## LaCu4Pd in F-43m, cubic
revTPSS results
formation energy per atom: -0.24 eV atom⁻¹

## Cu2Sb in Fm-3m
DFT (r2SCAN) results
mass per unit volume: 7.588 g/cm3
mean nearest-neighbour (NN) spacing: 2.605 Å
cell length a: 6.017 Å
⟨d⟩ from the Cu site to its 4 NNs: 2.605 Å
experiment: Cu2Sb (cuprostibite, P4/nmm): density 8.42 g/cm³ (calculated from cell, natural mineral, X-ray)

## MgPdAgIn in F-43m, cubic
DFT-PBEsol results
calculated Eg: 0.00 eV

## gallium phosphide (GaP) in Pa-3, cubic, cell parameters taken from GaAs
DFT (LDA) results
calculated Eg: 0.00 eV
experiment: unstrained GaP (zinc-blende, F-43m): band gap 2.3 eV (indirect)

## KGeNO in Pmmn, orthorhombic
SCAN results
calculated Eg: 1.92 eV

## ZrTaC in C2/m
DFT (r2SCAN) results
V/N: 15.4 Å³/atom

## BaGa2Se4 in I4/m, tetragonal
DFT (r2SCAN) results
remark: without LO-TO splitting
highest-frequency Γ mode without LO–TO splitting: 289 cm-1

## rhombohedral boron nitride, (0001) biaxial strain, ε∥ = +1.5%, ε⊥ = 0
DD-RSH-CAM results
calculated minimum vertical band gap: 7.152 eV
experiment: BN (hexagonal (layered), P63/mmc): smallest direct gap 6.42 eV (film, 300 K, photocurrent excitation spectroscopy)

## RhCuAl6 in Fm-3m, cubic
HSE03 results
lowest optical phonon frequency at Γ (imaginary shown as negative): 74.19 cm-1

## Zr2TaSe4Te2 in C2/m, monoclinic
r2SCAN+D3(BJ) results
remark: without LO-TO splitting
highest-frequency Γ mode without LO–TO splitting: 250 cm-1

## InGaS2Te in Cc, monoclinic
r2SCAN+D3(BJ) results
electron effective mass m*: 0.25 mₑ

## In2ZnZrN4 in Pm, monoclinic
DFT-PBEsol results
bulk modulus K: 139 GPa